Calculated properties

1. 1T-NbSe2: GFN1-xTB (tight binding) average volume per atom 17.3 Å³ per atom [experimental value: NbSe2 (P-6m2): volume = 21.56 Å³/atom (diffraction)]
2. monoclinic KCsCAs2 (space group No. 12), 4/4 superlattice: PET-OMAD-S (machine-learned potential) average volume per atom 35.1 Å³ per atom
3. orthorhombic In2BrCl (space group No. 59), 2/2 superlattice: DFT-PBEsol average volume per atom 32.6 Å³ per atom
4. orthorhombic ZrGe2 (space group No. 70): DFT-PBEsol average volume per atom 17.6 Å³ per atom [experimental value: ZrGe2 (Cmcm): volume = 17.78 Å³/atom (diffraction)]